DFT results

PET-OMATPES (a learned potential that was trained on r²SCAN), at its own relaxed structure and not DFT's predicts that galena (lead sulfide) has an atomic volume of 26.7 Å^3/atom. In experiments on it, the volume is 25.98 Å³/atom (200 K, diffraction). MS2 gives Mo3Sb7 (molybdenum antimonide) (space group Im-3m) an atomic volume of 21.8 Å^3/atom. PET-MAD (a learned potential that was trained on r²SCAN), at its own relaxed structure and not DFT's predicts that Ag2Lu (space group I4/mmm) has an atomic volume of 20.0 Å^3/atom. rVV10 predicts that cubic Laves phase lanthanum dialuminide (space group Fd-3m) has an atomic volume of 22.6 Å^3/atom.